Computed values

With LDA, we obtain for NbMoCN [No. 160] (ε_biax = -3% in the (0001) plane) a density of states within about 0.2 eV of the Fermi level of 0.366 states/eV per atom and a mean Fermi velocity of 5.449 10⁵ m/s. Calculations on HfNbN2 [No. 156] with LDA yield a density of states within about 0.2 eV of the Fermi level of 0.679 states/eV per atom and a mean Fermi velocity of 2.827 10⁵ m/s. Calculations on WMoP2As2 [No. 8] with r²SCAN yield a density of states within about 0.2 eV of the Fermi level of 0.168 states/eV per atom. Calculations on GaAlO3 [Pm-3m] with LDA yield a density of states within about 0.2 eV of the Fermi level of 0.404 states/eV per atom, a shear modulus (Hill average) of 76.18 GPa, a Young's modulus (Hill average) of 201.5 GPa, an elastic constant C11 of 300.9 GPa, an elastic constant C12 of 133.6 GPa and an elastic constant C44 of 71.56 GPa. With GGA-PBE, we obtain for Be [No. 194] a density of states within about 0.2 eV of the Fermi level of 0.067 states/eV per atom, a shear modulus (Hill average) of 166.9 GPa, a Young's modulus (Hill average) of 358.7 GPa, an elastic constant C11 of 340.7 GPa, an elastic constant C12 of 43.36 GPa and an elastic constant C13 of 23.64 GPa. Experimentally, it has a shear modulus of 138 GPa (polycrystal, structural-grade sheet), a Young's modulus of 290 GPa (293 K), a C11 of 292.3 GPa (hcp, single crystal, 298 K), a C12 of 28 GPa (single crystal) and a C13 of 14 GPa (single crystal, 300 K). With LDA+U, we obtain for TiTaO4 [No. 65] (at 2.5 gigapascals) a density of states within about 0.2 eV of the Fermi level of 0.460 states/eV per atom, a spin polarisation near the Fermi level of 53.17 % and a largest spin moment on one atom of 0.411 μB. With TPSS, we obtain for Nb2AsP [Imm2] (remark: doubtful) a density of states within about 0.2 eV of the Fermi level of 0.177 states/eV per atom. Calculations on NbAs2 [No. 139] with GGA-PBE yield a density of states within about 0.2 eV of the Fermi level of 0.465 states/eV per atom and a mean Fermi velocity of 8.107 10⁵ m/s. With LDA, we obtain for PdAu2Ag2Sb [No. 115] a density of states within about 0.2 eV of the Fermi level of 0.417 states/eV per atom. With GGA-PBEsol, we obtain for Cu3GaN [Pm-3m] a density of states within about 0.2 eV of the Fermi level of 0.371 states/eV per atom. With r²SCAN, we obtain for Zr2V2WRe [No. 12] (shear strain of +4.5% between the [010] and [100] directions) a density of states within about 0.2 eV of the Fermi level of 0.734 states/eV per atom. Calculations on TaMoN2 [No. 164] with GGA-PBE yield a density of states within about 0.2 eV of the Fermi level of 0.404 states/eV per atom and a mean Fermi velocity of 6.003 10⁵ m/s. With GGA-PBEsol, we obtain for PtPb3S4 [No. 65] a density of states within about 0.2 eV of the Fermi level of 0.335 states/eV per atom. With LDA, we obtain for SrCa6Ge [P4/mmm] (on the lattice of SrCa6Pb) (remark: doubtful: the k-mesh, or the interpolation on it, may be too coarse) a density of states within about 0.2 eV of the Fermi level of 0.822 states/eV per atom. With GGA-PBE, we obtain for Cu2CdGeO4 [No. 164] (using the Cu2PbGeO4 cell parameters) a density of states within about 0.2 eV of the Fermi level of 0.596 states/eV per atom, a spin polarisation near the Fermi level of -39.08 % and a largest spin moment on one atom of 0.210 μB. Calculations on a sheet of NbWTe4 with LDA yield a density of states within about 0.2 eV of the Fermi level of 0.722 states/eV per atom. Calculations on NiMn [R-3m] (-1.5% biaxial strain in the (0001) plane) with GGA-PBE yield a density of states within about 0.2 eV of the Fermi level of 1.559 states/eV per atom and a mean Fermi velocity of 2.938 10⁵ m/s. Calculations on GeSiCSn [No. 160] with r²SCAN yield a density of states within about 0.2 eV of the Fermi level of 0.338 states/eV per atom and a mean Fermi velocity of 8.670 10⁵ m/s. With revPBE, we obtain for WMoSi [No. 156] a density of states within about 0.2 eV of the Fermi level of 0.781 states/eV per atom and a mean Fermi velocity of 3.263 10⁵ m/s. With GGA-PBE, we obtain for Pt3PdGeSi3 [No. 6] (at 16 gigapascals) a density of states within about 0.2 eV of the Fermi level of 0.219 states/eV per atom. Calculations on IrAl3 [R-3m] (-1.6% uniaxial strain along [1-100]) with vdW-DF-cx yield a density of states within about 0.2 eV of the Fermi level of 0.394 states/eV per atom, an energy relative to the unstrained cell of 2.273 meV/atom and a uniaxial stress, positive in tension of -3.075 GPa. Calculations on AuBiSe2 [R-3m] with r²SCAN yield a density of states within about 0.2 eV of the Fermi level of 0.204 states/eV per atom and a mean Fermi velocity of 6.077 10⁵ m/s. Calculations on In3Sn [No. 59] with GGA-PBE yield a density of states within about 0.2 eV of the Fermi level of 0.512 states/eV per atom. With GGA-PBEsol, we obtain for HfCoNi2Si4 [Pm] (+1% uniaxial strain along [100]) a density of states within about 0.2 eV of the Fermi level of 0.436 states/eV per atom, an energy relative to the unstrained cell of 0.341 meV/atom and a uniaxial stress, positive in tension of 1.032 GPa.